Q: What does r2SCAN give for the N-for-O substitution in amorphous In-Ga oxide with 1 In to every 1 Ga (at an O site originally bonded to Ga at 1.81 Å, In at 2.05 Å, In at 2.21 Å) (remark: a learned potential made the glass; not checked against measurements, and a related check on crystals missed; a single hole may be bound too weakly; one site in one model)?
A: The donor ionization energy (+/0) is 0.61 eV, the (0/-) thermodynamic transition level below the conduction band edge is 0.61 eV, the (+/0) thermodynamic transition level above the valence band edge is 0.95 eV and the acceptor ionization energy (0/-) is 0.96 eV.

Q: What does r2SCAN+rVV10 give for thiophene adsorbed on α-cristobalite SiO2(101) with 2.4 OSiMe3 and 2.4 OH per nm² (coverage 0.61 per nm², intact) (remark: one of several forms of this termination)?
A: The minimum nonbonded S(ads)···H(surf) distance is 2.80 Å.

Q: What does HSE06 give for the complex formed by a H interstitial and a substitutional P impurity at the Si site in zinc-blende Si₀.₅Ge₀.₅ (an ordered alloy, charge +1, spin 1/2, about C3v symmetry, nucleus: Ge with 4 Si at 2.39 to 2.40 Å, 8.27 Å from the atom with the most spin, mean of 3 alike) (remark: this charge is never the stable one)?
A: The spin-up minus spin-down electron count in the atom's Voronoi cell is 0.007 electrons, the s-orbital spin population in the atom's PAW sphere is 0.002 electrons and the atomic p spin population ρ_p (PAW sphere) is 0.002 electrons.

Q: What does r2SCAN+rVV10 give for Lu-doped rutile TiO₂ with 2 Lu replacing Ti and 1 O vacancy per 12 formula units (lowest arrangement found, stress-free, space group Pm) (remark: not checked against measurements; the rutile cell can't hold a distortion that may lower it; 4f levels left out)?
A: The O contribution to the valence band maximum is 0.98, the Ti character of the CBM is 0.89 and the O character of the CBM is 0.09.

Q: What does r2SCAN (VASP) give for the As-on-Ge substitutional defect at the (0001)-plane I3 (T2) SF in germanium (Ge) (P6₃/mmc) (charge +1, relative to its site in the bulk) (remark: not checked against measurements)?
A: The site energy at 1.2 Å from the fault center (hexagonal stacking) is -0.003 eV, the segregation energy in a cubic-stacked layer 2.1 Å from the fault centre is 0.016 eV, the segregation energy in a cubic-stacked layer 4.5 Å from the fault centre is 0.016 eV, the site energy at 5.3 Å from the fault center (hexagonal stacking) is 0.004 eV and the site energy at 11.1 Å from the fault center (hexagonal stacking) is 0.002 eV.

Task: estimate the r2SCAN result for Au₂BaIn₂ (Pnma) (axes b < a < c).
Answer: cell length a 8.835 Å, b-axis length 4.763 Å and unit-cell parameter c 12.484 Å
In the lab, it shows a = 8.755, b = 4.712, c = 12.368 Å (293 K, diffraction, on the paper's own axes).

Task: estimate the r2SCAN+rVV10 result for the reaction Hf(NEtMe)4 → Hf(NEtMe)3* + NEtMe* (Hf(NEtMe)4 = tetrakis(ethylmethylamido)hafnium) at a full inhibitor layer of pyridine (bound by pyridine → pyridine*; 2.5 per nm²) on bare Ru(0001) (1.57 nm² cell) (remark: not checked against measurements; an unconfirmed saddle; the inhibitors move aside, over an unknown barrier).
Answer: apparent barrier (transition state vs. separated reactants) 0.29 eV, activation barrier relative to the adsorbed state 0.60 eV and E_TS(inhibited) − E_TS(uninhibited), each at its best site 3.38 eV

Task: estimate the PBEsol + Boltzmann transport with a constant mean free path result for AlMgSi (Pnma) (r2SCAN structure, axes b < a < c) (remark: not checked against measurements).
Answer: relative resistivity change in a transverse magnetic field (orbital effect, averaged over three axes, B times mean free path of 100 T nm) 3.2 %, relative resistivity change in a transverse magnetic field (orbital effect, averaged over three axes, B times mean free path of 1000 T nm) 65 %, longitudinal orbital MR ratio [ρ(B) − ρ(0)]/ρ(0) at Bℓ = 100 T nm, three-axis mean 1.6 % and longitudinal orbital MR ratio [ρ(B) − ρ(0)]/ρ(0) at Bℓ = 1000 T nm, three-axis mean 29 %

Task: estimate the PBEsol result for h-BN-like AlN with 33.3% Gd substitution on the cation sublattice, layers constrained to be planar (clamped to the wurtzite phase's (0001) plane at +2% biaxial strain, one quasi-random Al32Gd16N48 cell) (remark: the same calculation in HSE06 missed its lab check; 4f levels left out).
Answer: computed E_gap (counting any defect levels) 1.27 eV

Q: What does PBE0-D3(BJ) give for the gas-phase reaction SeMe2 + H2O → SeMe(OH) + CH4 (remark: not checked against measurements)?
A: The reaction enthalpy at 298 K is 50.9 kJ mol⁻¹ and the ΔS_rxn at 298 K and 1 bar is 1 J/(mol K).

Q: What does scalar-relativistic ωB97M-V give for a free pair of neutral indium and osmium atoms (lowest electronic state found, head-on collision, by centre-of-mass energy) (remark: not checked against measurements; lacks spin-orbit coupling, which matters here)?
A: The internuclear separation at closest approach for E = 1 eV is 2.064 Å, the internuclear separation at closest approach for E = 3 eV is 1.957 Å, the internuclear separation at closest approach for E = 10 eV is 1.766 Å, the internuclear separation at closest approach for E = 30 eV is 1.526 Å and the internuclear separation at closest approach for E = 100 eV is 1.241 Å.

Q: What does LAK ΔSCF on r2SCAN geometries give for the metal atom (of those within 4 Å) whose 1s level changes most at interstitial H (charge +1) in amorphous In-Zn-O with In:Zn = 1:2 (remark: not checked against measurements; a learned potential made the glass; without the cell's charged background, about 0.2 eV higher per unit of positive charge; some sites aren't minima in HSE06; some sites include a lasting rearrangement of the glass)?
A: The Zn 2p binding energy minus its mean value in the defect-free film (averaged over 4 Zn sites) is 0.38 eV, the Zn 2p BE shift vs. the defect-free film's Zn mean (lowest of 4 Zn sites) is -0.05 eV and the XPS binding-energy shift of Zn 2p from the zinc average in the defect-free film (highest value among 4 sites where the probed atom is Zn) is 0.54 eV.

Task: estimate the HISS result for a Rh interstitial in monoclinic hafnium dioxide (P2₁/c) (net spin 0 μB at charge +1 and 1 μB at charge 0) (remark: one charge is never the lowest (negative U); a lower electronic state was found; the host also self-traps holes; such barriers missed their lab check, and real ones can be far lower).
Answer: Marcus barrier for valence-band hole capture by the 0 charge state 1.91 eV

Task: estimate the ωB97X-D3(BJ) result for gaseous CFClBr2 (name: dibromochlorofluoromethane).
Answer: zero point energy (ZPE) 0.284 eV, lowest harmonic frequency 165 cm⁻¹ and largest harmonic wavenumber 1113 cm⁻¹

Task: estimate the optB88-vdW//rev-vdW-DF2 result for Rh(hfac) adsorbed on Rh(211) (hfac: hexafluoroacetylacetonate) (remark: the same calculation in rev-vdW-DF2 missed its lab check).
Answer: formation energy with Rh(s), H₂O(g), CH₄(g), HF(g) and H₂(g) as reference species 8.01 eV

Q: What does ωB97M-V/SMD//B3LYP-D4 give for the third transition state in the aqueous cleavage of the Si-N bond of Si(NH2)3-NHSiH3 (a cluster model of silicon nitride) by water (3 further explicit waters, in pure water, associative path; at this point: H transfer)?
A: The Wiberg bond order (WBO) of the silicon–nitrogen bond to the leaving group is 0.37, the IAO partial charge of the central Si is 1.71 e and the q_IAO(leaving N) is -0.94 e.

Task: estimate the PBEsol ΔSCF on r2SCAN+rVV10 geometries result for a surface Ga atom (bonded to 3 N, and to O of the adsorbate; 0.1 Å above the adsorbate-free surface's top heavy atom) beside reacted EtOH (split into C2H5O (on Ga) and H (on N)) on bare GaN(101̄0) surface (coverage 1.01 per nm²) (remark: its lab check passed, but had no case like this; its calibration, in a metal, may not carry over; other products may be lower).
Answer: BE(Ga 2p3/2) relative to E_vac of the surface prior to adsorption (single-line experimental calibration) 1121.65 eV

Q: What does r2SCAN-D4//ωB97X-D3(BJ) give for the gas-phase dissociative ionization e⁻ + Ga(CF3) → Ga + CF3⁺ + 2 e⁻ (remark: not checked against measurements)?
A: The thermochemical threshold at 0 K is 11.70 eV.

Task: estimate the r2SCAN-D4//PBE0-D3(BJ) result for the gas-phase reaction InH2(OMe) → InH3 + HCHO (remark: not checked against measurements; the saddle lies below the separated products).
Answer: ΔH‡_298K for a single step 111.9 kJ mol⁻¹

Q: What does r2SCAN give for an O atom (bonded to 1 Ga and 2 Zn; 3.74 Å from the defect) at an O vacancy holding one H (charge +1; as H on metal; the missing O was bonded to 3 In; nearest metals In at 1.9 Å, In at 2.1 Å, In at 2.1 Å, Zn at 3.2 Å and Zn at 3.4 Å) in low-density a-InGaZnO₄ (ρ = 4.75 g/cm³) (remark: such values missed their lab check; a learned potential made the glass)?
A: The C_Q(¹⁷O) is 4.60 MHz and the EFG asymmetry parameter η is 0.89.

Q: What does transition-state theory with Eckart tunneling on ωB97M-V//ωB97X-D3(BJ) give for the gas-phase ligand exchange WF6 + Al(N(CH3)2)3 → W(N(CH3)2)F5 + Al(N(CH3)2)2F (remark: not checked against measurements; overstated, as the saddle lies below the reactants)?
A: The log10 of the bimolecular rate constant in cm³/(molecule·s) at 100 °C (high-pressure limit) is -15.3, the log10 of the bimolecular rate constant in cm³/(molecule·s) at 200 °C (high-pressure limit) is -15.2, the log10 of the bimolecular rate constant in cm³/(molecule·s) at 300 °C (high-pressure limit) is -15.1 and the log10 of the bimolecular rate constant in cm³/(molecule·s) at 400 °C (high-pressure limit) is -15.0.

Q: What does LAK give for Ti on Hf's site in a stack of monoclinic HfO₂(001) between Ti₃AlC(001) electrodes (3.0 Å from the electrode's outer plane at interface 1, at a site bonded to 6 O, 7.5×10¹³ per cm²) (remark: one site in one model; another form of the defect shifts it differently; only its sign was checked against measurements)?
A: The electron barrier shift (positive for an increase in effective work function) is 0.20 eV.

Task: estimate the PBEsol ΔSCF on r2SCAN+rVV10 geometries result for a C atom (bonded to 3 H and N; C-N 1.46 Å) of intact adsorbed Mo(NMe2)4 on OH-terminated amorphous Al₂O₃ (7.2 OH nm⁻²) (coverage 0.90 per nm²) (remark: not checked against measurements; one small patch, and a learned potential made the glass; the surface is metastable, as it has a lower form; at best metastable, as a reacted form is lower).
Answer: core-level C 1s binding-energy shift (relative to C bonded to 3 H and N in gaseous Mo(NMe2)4) -0.53 eV

Task: estimate the r2SCAN on r2SCAN+rVV10 geometries result for a surface Ni atom (bonded to H and 5 Si, and to Si of the adsorbate; 0.2 Å above the adsorbate-free surface's top heavy atom) beside intact adsorbed SiH3(NiPr2) on bare, unpassivated NiSi(010) (space group No. 62, Pnma setting, b shortest) (coverage 0.89 per nm²) (remark: the thin slab distorts; the surface is metastable, as it has a lower form).
Answer: ground-state QTAIM charge of Ni -0.17 e and Ni Bader charge (core-hole state, incl. hole charge) 0.15 e

Q: What does PBE0-D3(BJ) give for gaseous Te(NiPr2)2?
A: The dipole moment of the molecule, μ is 0.84 D, the highest occupied molecular orbital (HOMO) energy is -5.79 eV, the computed HOMO–LUMO gap is 5.50 eV, the E_ZPVE is 1021.7 kJ mol⁻¹, the standard-state entropy at 298 K is 616 J/(mol K) and the harmonic frequency of the mode with the highest IR intensity is 3122 cm⁻¹.

Q: What does r2SCAN with HSE06 band edges give for a Mo interstitial in tetragonal rutile stannic oxide (with the pure elements as reservoirs) (remark: a lower state may be missing; an unsure finite-size correction; not checked against measurements)?
A: The E_form (E_F at midgap) is 0.17 eV and the lowest-formation-energy charge state at midgap is 3 e.

Task: estimate the binary-encounter-Bethe (BEB) theory on Hartree-Fock orbitals with an ωB97M-V threshold result for gaseous ZnMe2(PH3) (name: dimethyl(phosphine)zinc) (remark: not checked against measurements).
Answer: total EI cross section (70 eV) 13.9 Å², total EI cross section (100 eV) 13.4 Å², total EI cross section (200 eV) 10.7 Å², total EI cross section (500 eV) 6.42 Å² and total EI cross section (1000 eV) 3.98 Å²

Task: estimate the optB86b-vdW result for an antiparallel bilayer of CdI2-type ZnCl2 on H-MoTe2 in AbA CbA stacking (sites lettered from the bottom, anions in capitals, strained to a common lattice) (remark: not checked against measurements).
Answer: VBM relative to the vacuum level above -4.912 eV and CBM vs. vacuum (top surface) -3.779 eV

Task: estimate the LDA result for Ruddlesden-Popper Sr₃Ti₂O₇ with Ti-site Hf substitution (x = 2/2 per formula unit) (lowest arrangement found, stress-free, space group Cc, the ideal Ruddlesden-Popper cell's axes a ≤ b) (remark: not checked against measurements; the cell is polar, so this may be a frozen ferroelectric's response; includes local shifts around the defects).
Answer: ionic dipole moment per unit volume from formal charges 6.0 μC cm⁻²

Q: What does transition-state theory on HSE06-D3(BJ)//r2SCAN+rVV10 give for MoCl5 adsorbed on a full inhibitor layer of (dimethylamino)trimethylsilane (bound by SiMe3(NMe2) + H* → SiC3H9* + C2H7N; 3.4 per nm²) on amorphous TiO₂ surface with an OH density of 4.1 nm⁻² (1.46 nm² cell) (remark: not checked against measurements; one patch of a glass that a learned potential made; with estimated vibrations)?
A: The lg(k_des/s⁻¹), molecular desorption, T = 250 °C is 11.6 and the lg(k_des/s⁻¹), molecular desorption, T = 400 °C is 12.7.

Q: What does r2SCAN give for an O atom (bonded to 1 In, 1 Ga and 2 Zn; 2.19 Å from the defect) at interstitial H (charge +1; as a hydroxyl; nearest metals In at 2.5 Å, In at 2.6 Å, Zn at 2.7 Å, In at 2.8 Å and Zn at 2.8 Å) in amorphous phase of In-Ga-Zn-O with 1:1:2 cation stoichiometry (remark: such values missed their lab check; a learned potential made the glass)?
A: The C_Q(¹⁷O) is 2.30 MHz and the EFG asymmetry parameter η is 0.47.

Task: estimate the PBEsol result for In-doped wurtzite GaN with In on 16.7% of cation sites ((0001) film at -3% biaxial strain, one quasi-random Ga40In8N48 cell, single domain) (remark: not checked against measurements).
Answer: elastic tensor component C11 356 GPa, elastic tensor component C12 164 GPa, elastic tensor component C13 108 GPa, elastic tensor component C33 405 GPa and elastic tensor component C44 75 GPa